CdTi [P4/mmm, No. 123] by r²SCAN -> formation energy -0.05 eV atom⁻¹
moctezumite (O8PbTe2U) by r2SCAN+rVV10 -> incompressibility 43 GPa
vanadium(IV) oxide(M1) [P2_1/c, No. 14], no spin by r²SCAN -> atomic volume 9.7 Å3/atom [lab value: VO2 (P21/c): volume 9.84 Å³/atom (diffraction)]
infinite-layer NdNiO2 by r2SCAN+U -> theoretical density 7.70 g cm⁻³, signed distance to the hull of all other phases (positive above) 257 meV/atom, DOS at the Fermi level 0.13 per eV per atom